When S8TiZr3 in Pmm2, #25 is calculated with PBEsol, the E_form is -1.40 eV/atom.
We ran LDA on B2GaN2Sb in Cm, #8 (in the AlB2N2Sb lattice) (remark: doubtful) and found that its D(E) averaged from about 0.2 eV below to about 0.2 eV above EF is 0.123 states/eV per atom.
When CdMnTe2 in I-42d, #122 is calculated with r²SCAN (remark: not the ground state; doubtful: it includes the strain energy of another functional's geometry), the E_form is -0.57 eV/atom.
We ran PBE on Al2LaLuO6 in I-42m, #121 (+0.75% (001) biaxial strain) and found that its calculated band gap is 3.98 eV.
When NiSi2 in Fm-3m (+5.4% shear strain between [001] and [110]) is calculated with r²SCAN, the D(E) averaged from about 0.2 eV below to about 0.2 eV above EF is 0.283 states/eV per atom, the average band velocity magnitude at EF is 6.362 10⁵ m/s, the E_strain is 11.52 meV per atom and the shearing stress is 4.967 GPa.
When NaMnAs in P4/nmm is calculated with r²SCAN, the calculated band gap is 0.96 eV.
We ran PBEsol on GaAlPAs in P3m1 (+0.5% biaxial strain in the (0001) plane) (remark: doubtful) and found that its one-third of the trace of the high-frequency dielectric tensor is 10.52 and its n∞ (orientational average) is 3.244.
We ran PBEsol on Al3NiRhRu in P4mm, #99 (remark: doubtful: it includes the strain energy of another functional's geometry) and found that its E_form is -0.81 eV/atom.
When an isolated sheet of GaInS2 (in the InGaSe2 lattice) is calculated with PBE, the calculated band gap is 1.11 eV.
When CdCl4Zn in I-4, #82 is calculated with PBEsol, the V/N is 27.8 Å³ per atom.
When cobalt monoaluminide (CoAl) in Pm-3m, #221 (in the RhAl lattice) is calculated with PBE, the D(E) averaged from about 0.2 eV below to about 0.2 eV above EF is 0.597 states/eV per atom, the average band velocity magnitude at EF is 2.700 10⁵ m/s, the modulus of rigidity (Hill average) is 60.06 GPa, the polycrystalline Young's modulus (Hill) is 145.4 GPa, the C11 is 132.5 GPa and the C12 is 59.22 GPa. As measured, unstrained CoAl (B2, Pm-3m) has a Young's modulus of 294 GPa.
When GaIn3Se2Te2 in P3m1, #156 is calculated with PBE+D3(BJ), the C44 is 9.55 GPa.
When Al3Pt2 in P-3m1, #164 (under an applied pressure of 4 GPa) is calculated with r²SCAN, the D(E) averaged from about 0.2 eV below to about 0.2 eV above EF is 0.161 states/eV per atom and the temperature of fusion (T_fus) is 1840 K. In experiments on Al3Pt2 (P-3m1) at ambient pressure, the melting point is 1527 °C.
We ran PBE on LiBiF6 in R-3 and found that its calculated band gap is 2.96 eV.
We ran r²SCAN on Al2O6SrZr in R32, #155 and found that its calculated direct band gap is 3.943 eV.
We ran PBE on BaNb3O6 in R3m, #160 (ε = +1% along [0001], all other strain components zero) and found that its calculated band gap is 0.00 eV.
We ran PBEsol on AlInN2 in P3m1, #156 (under an applied pressure of 6 GPa) and found that its V/N is 12.5 Å³ per atom.
We ran PBE0@PBE on 4H-zinc monoselenide in P63mc, #186 (+3.6% (0001) biaxial strain) and found that its calculated band gap is 2.76 eV. Experiment gives unstrained ZnSe (zincblende, F-43m) a band gap of 2.82 eV (direct).
We ran r²SCAN on Al3GaP4 in Cm, #8 and found that its lattice constant a is 12.82 Å, its lattice constant b is 3.867 Å, its lattice parameter c is 6.695 Å, its density is 2.789 g/cm3, its nearest-neighbor distance averaged over all atoms is 2.367 Å and its conventional unit-cell parameter β is 100.0 °.
When Ge2Sc2Te5 in P-3m1 (P-3m1 order with 0% unlike pairs) is calculated with PBE, the D(E) averaged from about 0.4 eV below to about 0.4 eV above EF is 0.512 states/eV per atom.
We ran HSE06@PBE on AlGaN2 in Pmn21, #31 (+0.8% (001) biaxial strain) and found that its calculated band gap is 3.96 eV.
When Cs5NaSe3 in P-62m, #189 is calculated with vdW-DF-cx, the V/N is 41.8 Å³ per atom.
We ran PBE on Ge3P8Sn3 in R3, #146 and found that its V/N is 23.0 Å³ per atom.
When Fe6GaSn in P-6m2, #187 is calculated with PBEsol, the D(E) averaged from about 0.2 eV below to about 0.2 eV above EF is 0.547 states/eV per atom, the spin polarization P close to the Fermi level is -25.03 % and the largest single-site spin moment (m_max) is 2.179 μ_B.
We ran PET-OMat-S (machine-learned potential) on Ge2N8Si3Sn in C2, #5 (-1.6% (001) biaxial strain) and found that its E_strain is 7.573 meV per atom and its mean biaxial stress (tension positive) is -6.952 GPa.
When B2 GaIr is calculated with SevenNet-0 (machine-learned potential), the V/N is 14.4 Å³ per atom. As measured, GaIr (Pm-3m) has a volume of 13.55 Å³/atom (diffraction).
When HfO2 in Pbca is calculated with MACE-MPA-0 (machine-learned potential), the incompressibility is 176 GPa. When HfO2 (Pbca) is measured, the bulk modulus is 220 GPa (at room temperature, by x-ray diffraction under pressure).
When InO6Sr2V in P4/mmm, #123 is calculated with r²SCAN, the V/N is 12.9 Å³ per atom.
We ran PBE on BInN2 in P3m1, #156 and found that its conduction-band effective mass is 0.12 m_0.
We ran PBEsol on BiNbO6Pb2 in Pmm2, #25 and found that its E_form is -1.71 eV/atom.
We ran PBEsol on AuO3Sc in C2/c, #15 and found that its density is 7.590 g/cm3, its nearest-neighbor distance averaged over all atoms is 2.012 Å, its lattice constant a is 3.896 Å, its lattice constant b is 10.50 Å, its lattice parameter c is 6.464 Å and its conventional unit-cell parameter β is 106.4 °.
When GeHf2O8Si in I-4m2, #119 is calculated with PBEsol, the lattice constant a is 6.633 Å, the lattice parameter c is 6.105 Å, the density is 7.242 g/cm3, the nearest-neighbor distance averaged over all atoms is 1.761 Å, the shortest bond length from Hf to its first coordination sphere is 2.088 Å and the longest Hf bond length in the first coordination shell is 2.301 Å.